{"compound": "LuInC3N6", "space_group": "R3", "method": "DFT-PBEsol", "hole effective mass mh* harmonically averaged over directions [m0]": 1.600, "polycrystalline shear modulus in the Voigt-Reuss-Hill approximation [GPa]": 25.36, "E_Hill [GPa]": 66.49, "max. Γ phonon freq. (computed cell) [cm⁻¹]": 2077, "energy relative to the composition-weighted average of Lu2C3N6 and In2C3N6 in their R32 forms [meV per atom]": 2.336, "ν_VRH": 0.311}
{"compound": "Rb2In2PbSn", "space_group": "P4mm", "system": "sheared by +1.8% between the [001] and [110] axes", "method": "MACE-MPA-0 (machine-learned potential)", "energy relative to the unstrained structure [meV per atom]": 0.227, "τ_shear [GPa]": 0.106}
{"compound": "Nb2IrZn", "space_group": "P4/mmm", "method": "DFT (r2SCAN)", "ρ [g cm⁻³]": 11.54, "⟨dNN⟩ [Å]": 2.793, "lattice constant a [Å]": 2.857, "cell length c [Å]": 7.817, "mean Zn-site bond distance (CN = 12) [Å]": 2.851}
{"compound": "MgYInSiO6", "space_group": "R3", "method": "PBE0", "polycrystalline shear modulus in the Voigt-Reuss-Hill approximation [GPa]": 90.35, "E_Hill [GPa]": 225.2, "max. Γ phonon freq. (computed cell) [cm⁻¹]": 762.4, "energy relative to the composition-weighted average of MgY2SiO6 and MgIn2SiO6 in their R-3 forms [meV per atom]": 13.33, "ν_VRH": 0.246, "longitudinal sound velocity vl (polycrystalline) [km/s]": 6.861}
{"compound": "Ga3BN3As", "space_group": "P3m1", "method": "DFT (r2SCAN)", "calculated band gap [eV]": 0.0}
{"compound": "In2Ga4SbP5", "space_group": "Cm", "method": "DFT-PBEsol", "max. Γ phonon freq. (computed cell) [cm⁻¹]": 369.1, "energy relative to the composition-weighted average of InGa2P3 and InGa2Sb3 in their Cmc21 forms [meV per atom]": 41.47}
{"compound": "LiMgHgAs", "space_group": "F-43m", "method": "DFT (r2SCAN)", "remark": "doubtful", "me* [m0]": 0.09}
{"compound": "Co7Al2", "space_group": "P-3m1", "method": "DFT-PBEsol", "remark": "doubtful", "D(E) averaged from about 0.2 eV below to about 0.2 eV above EF [states/eV per atom]": 1.294}
{"compound": "PdGeS4", "space_group": "P2/m", "system": "2 GPa", "method": "optPBE-vdW", "remark": "without LO-TO splitting", "top zone-centre optical mode [cm⁻¹]": 346}
{"compound": "Al4PAsSb2", "space_group": "R3m", "system": "sheared by +1.2% between the [1-100] and [11-20] axes", "method": "DFT-PBEsol", "remark": "without LO-TO splitting", "top zone-centre optical mode [cm⁻¹]": 415}
{"compound": "ZrNb2N3", "space_group": "R32", "method": "PBEsol+DMFT", "largest long-lived d-shell local moment in the paramagnetic state [Bohr magnetons]": 0.130, "largest instantaneous d-shell magnetic moment [Bohr magnetons]": 1.579, "quasiparticle mass renormalization": 1.063}
{"compound": "BaYAgSTe2", "space_group": "Cmcm", "method": "DFT (r2SCAN)", "formation energy per atom [eV per atom]": -1.6}
{"compound": "W2GeSi3", "space_group": "Cm", "method": "DFT-PBEsol", "average volume per atom [Å³/atom]": 14}
{"compound": "SrPb4Se2S3", "space_group": "Immm", "method": "DFT (r2SCAN)", "average volume per atom [Å³/atom]": 28}
{"compound": "Na3Sr3AsSb2", "space_group": "P-62m", "system": "1.5 GPa", "method": "PET-OMat-S (machine-learned potential)", "wavenumber of the lowest-lying optical phonon at the Brillouin zone centre (negative if imaginary) [cm⁻¹]": 86.23}
{"compound": "PtSb2", "space_group": "Fm-3m", "method": "SevenNet-l3i5 (machine-learned potential)", "remark": "without LO-TO splitting", "top zone-centre optical mode [cm⁻¹]": 44, "experimental value": "PtSb2 (Pa-3): highest zone-centre phonon = 202 cm⁻¹ (single crystal, 295 K, far-infrared reflectivity)"}